Computed values

Task: estimate the hybrid DFT (HSE06) result for Zr2PdLi3Al2 (P3m1) (remark: doubtful: this method may have relaxed the cell to another structure than the given one).
Answer: formation energy -0.2 eV/atom

Task: estimate the PET-OMat-S (machine-learned potential) result for TiAg (P4/mmm).
Answer: formation energy 0.1 eV/atom
In experiments on TiAg (P4/nmm), the formation enthalpy is -3.199 kJ/mol (powder, direct synthesis calorimetry).

Q: What does DFT (r2SCAN) give for Si5C2Ge3 (R3m)?
A: The formation energy is 0.3 eV/atom.

Task: estimate the GAM result for intermetallic Hf2Mn3Co (R-3m) (remark: doubtful: it includes the strain energy of another functional's geometry).
Answer: formation energy 0.0 eV/atom

Q: What does MACE-MPA-0 (machine-learned potential) give for YPtSiGe (C2/m)?
A: The formation energy is -0.9 eV/atom.

Task: estimate the SevenNet-l3i5 (machine-learned potential) result for MoNb2Si3Ge3 (C2).
Answer: formation energy -0.4 eV/atom

Q: What does TM give for the chromium boride CrB3 (R-3m)?
A: The formation energy is -0.3 eV/atom.

Task: estimate the DFT (r2SCAN) result for the hafnium iridium vanadium oxide HfIr2VO8 (C222).
Answer: formation energy -1.9 eV/atom

Task: estimate the r2SCAN-L result for YCu3P2 (P-3m1).
Answer: formation energy -0.6 eV/atom

Task: estimate the vdW-DF-C09 result for intermetallic Hf3IrAu2Al3 (P-62m) (remark: doubtful: it includes the strain energy of another functional's geometry).
Answer: formation energy -0.7 eV/atom

Task: estimate the DFT (PBEsol) result for intermetallic CrAu4 (C2/m).
Answer: formation energy 0.0 eV/atom

Q: What does optPBE-vdW give for intermetallic Mg6Pd8ZnCd (Cmmm) (remark: doubtful: it includes the strain energy of another functional's geometry)?
A: The formation energy is -0.7 eV/atom.

Task: estimate the r2SCAN+D3(BJ) result for C34H54Se2 (P-1) (remark: doubtful: the cell isn't fully relaxed).
Answer: formation energy -0.2 eV/atom

Q: What does SevenNet-l3i5 (machine-learned potential) give for Al4NSb3 (Cm)?
A: The formation energy is -0.2 eV/atom.

Q: What does MACE-MPA-0 (machine-learned potential) give for intermetallic Ru4Ni2Pd3 (Immm)?
A: The formation energy is 0.2 eV/atom.

Q: What does DFT (LDA) give for intermetallic Ag7Al (Fm-3m) (remark: doubtful: it includes the strain energy of another functional's geometry)?
A: The formation energy is 0.0 eV/atom.

Task: estimate the hybrid DFT (HSE06) result for BaHgSn (P63/mmc) (remark: doubtful: it includes the strain energy of another functional's geometry).
Answer: formation energy -0.7 eV/atom

Q: What does DFT (PBEsol) give for the yttrium tantalum oxide YTaO4 (P2_1)?
A: The formation energy is -3.3 eV/atom.
In the lab, YTaO4 (M' monoclinic, P2/c) shows a formation enthalpy of -2067 kJ/mol (powder, 298 K, oxide melt solution calorimetry with literature oxide enthalpies).

Q: What does TM give for intermetallic Cu5Ni (P4/mmm) (remark: doubtful: it includes the strain energy of another functional's geometry)?
A: The formation energy is 0.0 eV/atom.

Q: What does SevenNet-l3i5 (machine-learned potential) give for Mn3Fe3Co2Ni2 (P4mm)?
A: The formation energy is 0.0 eV/atom.

Task: estimate the PET-OMat-S (machine-learned potential) result for the potassium gold lithium telluride K2AuLiTe2 (C2/m).
Answer: formation energy -0.8 eV/atom

Q: What does DFT (r2SCAN) give for intermetallic Mn2Ir4TlAl (P4/mmm) (remark: not the ground state)?
A: The formation energy is -0.3 eV/atom.

Q: What does MS2 give for SrCd2Bi2 (P-3m1) (remark: doubtful: it includes the strain energy of another functional's geometry)?
A: The formation energy is -0.4 eV/atom.

Task: estimate the MACE-MPA-0 (machine-learned potential) result for YWN3 (C2/m) (remark: doubtful: it relaxed to a cell whose proportions differ from the given one's by over 8%).
Answer: formation energy -1.0 eV/atom

Task: estimate the SevenNet-0 (machine-learned potential) result for the niobium gallium carbide Nb5Ga3C (P6_3/mcm).
Answer: formation energy -0.4 eV/atom

Q: What does SOGGA11 give for InAl3NSb3 (Pmm2)?
A: The formation energy is 0.0 eV/atom.

Q: What does DFT (LDA) give for TaCo (Pnma) (remark: doubtful: it includes the strain energy of another functional's geometry)?
A: The formation energy is -0.3 eV/atom.

Q: What does hybrid DFT (HSE06) give for K2MgZrSe3S (C2/m) (C2/m order with 44% unlike pairs)?
A: The formation energy is -1.5 eV/atom.

Task: estimate the DFT (LDA) result for intermetallic Ca4AuCu3 (Pmm2).
Answer: formation energy -0.2 eV/atom

Task: estimate the MACE-MPA-0 (machine-learned potential) result for Yb4P2O (I4/mmm).
Answer: formation energy -1.8 eV/atom

Q: What does r2SCAN+SOC give for the zirconium sulfide Zr2S (P6_3/mmc)?
A: The formation energy is -1.3 eV/atom.

Q: What does r2SCAN+rVV10 give for C18H15ClF3NO (P1) (remark: doubtful: it includes the strain energy of another functional's geometry)?
A: The formation energy is -0.3 eV/atom.